Simulation summary

We ran r2SCAN on trigonal NiNa$_2$O$_2$ (space group No. 164) and found that its lowest optical phonon frequency at Γ (imaginary shown as negative) is 42.05 cm^-1.
We ran MACE-MPA-0 (machine-learned potential) on rhombohedral InMn$_2$Y (space group No. 160) and found that its elastic stiffness constant C$_{44}$ is 48.53 GPa, its polycrystalline Poisson's ratio ν (Hill average) is 0.280, its longitudinal sound speed in the polycrystalline material is 4.532 km s⁻¹, its polycrystalline transverse sound velocity is 2.505 km s⁻¹ and its Debye characteristic temperature from elastic data is 305.6 K.
We ran PBEsol on rhombohedral AlTiCeLaO$_6$ (space group No. 146) and found that its total magnetic moment per atom is 0.2 Bohr magnetons per atom.
When La6MoO12 (space group R-3) is calculated with MACE-MPA-0 (machine-learned potential), the elastic stiffness constant C$_{44}$ is 49.87 GPa, the polycrystalline Poisson's ratio ν (Hill average) is 0.323, the longitudinal sound speed in the polycrystalline material is 5.469 km s⁻¹, the polycrystalline transverse sound velocity is 2.798 km s⁻¹ and the Debye characteristic temperature from elastic data is 368.5 K.
We ran PBEsol on cubic Fe$_2$Pt (space group No. 225) and found that its calculated energy band gap is 0.0 eV.
We ran r²SCANh on AlCl3 (space group R-3) (at 3 GPa) and found that its calculated energy band gap is 6.7 eV.
We ran PET-OMat-S+D3(BJ) (machine-learned potential) on orthorhombic AuAgY$_2$Ca$_2$Te$_6$ (space group No. 38) (+2% isotropic strain within the (001) plane) and found that its average volume per atom is 29 Å³ per atom.
We ran PBEsol on Sr2AuCuAs2 (space group P-6m2) and found that its formation energy from the elements is -0.9 eV atom⁻¹.
When triclinic ordered CuAlSTe$_{0.5}$Se$_{0.5}$ (space group No. 1) is calculated with r2SCAN, the average distance between Se and its 4 nearest neighbours is 2.443 Å.
We ran PBEsol on YScSi (space group I4/mmm) and found that its formation energy from the elements is -0.7 eV atom⁻¹.
We ran r²SCAN+D3(BJ) on BaSr5Si2O10 (space group Fmm2) and found that its average volume per atom is 15 Å³ per atom.
We ran PBEsol on K2AlInO4 (space group P2/m) and found that its formation energy from the elements is -2.0 eV atom⁻¹.
When monoclinic ordered HgBr$_{1.5}$I$_{0.5}$ (space group No. 8) is calculated with r²SCAN+rVV10, the average volume per atom is 34 Å³ per atom.
In experiments on VO2 (P42/mnm), the volume is 9.77 Å³/atom (diffraction). We ran PET-OMat-S (machine-learned potential) on tetragonal rutile vanadium dioxide (remark: doubtful: it relaxed to a cell whose proportions differ from the given one's by over 8%) and found that its average volume per atom is 10 Å³ per atom.
When Pd2Cl5F3 (space group Cm) (-3.6% biaxial strain in the (001) plane, other dimensions held) is calculated with GLLB-SC, the calculated lowest direct band-gap energy E$_{dir}$ is 0.754 eV.
We ran revTPSS on rhombohedral AlB$_4$P$_3$As$_2$ (space group No. 160) (remark: doubtful: the gap is so narrow that the bands may be inverted) and found that its average electron effective mass is 0.33 mₑ.
We ran PBEsol on monoclinic TaTi$_2$C$_2$ (space group No. 15) and found that its lowest optical phonon frequency at Γ (imaginary shown as negative) is 150.2 cm^-1, its electron-phonon coupling strength λ is 0.383 and its electron mean free path (EMFP) at 300 K is 6.731 nm.
When tetragonal ordered AlP$_{0.8}$As$_{0.2}$ (space group No. 119) ([100] axis strained uniaxially by -3.6%) is calculated with PBEsol, the average volume per atom is 21 Å³ per atom.
As measured, unstrained InP (F-43m) has a volume of 25.03 Å³/atom (diffraction). We ran vdW-DF-C09 on rock-salt indium phosphide (+1% isotropic strain within the (110) plane) and found that its average volume per atom is 21 Å³ per atom.
We ran HSE06 on monoclinic ordered SrPb$_2$Te$_{2.5}$S$_{0.5}$ (space group No. 12) (with the lattice vectors of Sr$_2$Sn$_4$Te$_5$S) and found that its calculated energy band gap is 1.6 eV.
When VMnZn (space group I4mm) is calculated with MACE-MPA-0 (machine-learned potential), the average volume per atom is 13 Å³ per atom.
When cubic PbMg$_6$O$_8$ (space group No. 225) is calculated with PBEsol, the B$_0$ is 124 GPa.
When tetragonal Zn$_2$Hg$_2$BeSe$_5$ (space group No. 119) ([100] axis strained uniaxially by +2.4%) is calculated with r2SCAN, the average volume per atom is 24 Å³ per atom.
We ran r²SCAN+rVV10 on tetragonal Cd$_4$Sr (space group No. 139) (with the lattice vectors of SrIn$_4$) and found that its DOS near E$_F$ (about ±0.2 eV) is 0.560 states/eV per atom.
When trigonal ZnBa$_2$F$_6$ (space group No. 164) (under uniaxial strain of +1.5% in the [0001] direction, other dimensions fixed) is calculated with PBEsol, the calculated lowest direct band-gap energy E$_{dir}$ is 5.753 eV.
When tetragonal AgRbSi$_2$ (space group No. 123) is calculated with PBEsol, the lowest optical phonon frequency at Γ (imaginary shown as negative) is 27.58 cm^-1.
When triclinic Zn$_2$Hg$_3$MgS$_2$Se$_4$ (space group No. 1) is calculated with r2SCAN, the average distance between Hg and its 4 nearest neighbours is 2.638 Å.
We ran LDA on Ti2Pt2NiCuAl2 (space group P-4m2) (remark: doubtful: it includes the strain energy of another functional's geometry) and found that its formation energy from the elements is -0.8 eV atom⁻¹.
When Ru4GeSi3 (space group R3) is calculated with r2SCAN, the lowest optical phonon frequency at Γ (imaginary shown as negative) is 153.2 cm^-1, the orientation-averaged phonon thermal conductivity at 300 K is 12.33 W m-1 K-1, the lattice thermal conductivity perpendicular to the c axis at 300 K is 12.04 W m-1 K-1, the κ$_{ph}$ ∥ c at 300 K is 12.92 W m-1 K-1 and the isotropic average of the lattice thermal conductivity tensor at 300 K in the absence of isotopic disorder is 12.75 W m-1 K-1.
In experiments on Ga2S3 (Cc) at ambient pressure, the band gap is 2.8 eV. When alpha′-gallium(III) sulfide (space group No. 9) (at a pressure of 8 GPa) is calculated with MN12-SX, the calculated lowest direct band-gap energy E$_{dir}$ is 3.426 eV.
We ran r2SCAN on TaNbAu (space group P4/nmm) (on the lattice of TaNbPd) and found that its basal-plane resistivity due to electron-phonon scattering at 300 K is 18.15 micro-ohm cm, its phonon resistivity ρ$_{ph}$ parallel to c at T = 300 K is 23.12 micro-ohm cm, its electron-phonon coupling strength λ is 0.484 and its electron mean free path (EMFP) at 300 K is 6.538 nm.
We ran PET-OMat-S (machine-learned potential) on orthorhombic In$_2$AlAg$_3$Pd$_3$Pt$_3$ (space group No. 35) and found that its Hill shear modulus is 41.72 GPa, its Hill-averaged Young's modulus is 113.1 GPa, its polycrystalline Poisson's ratio ν (Hill average) is 0.356, its longitudinal sound speed in the polycrystalline material is 3.894 km s⁻¹, its polycrystalline transverse sound velocity is 1.843 km s⁻¹ and its Debye characteristic temperature from elastic data is 241.4 K.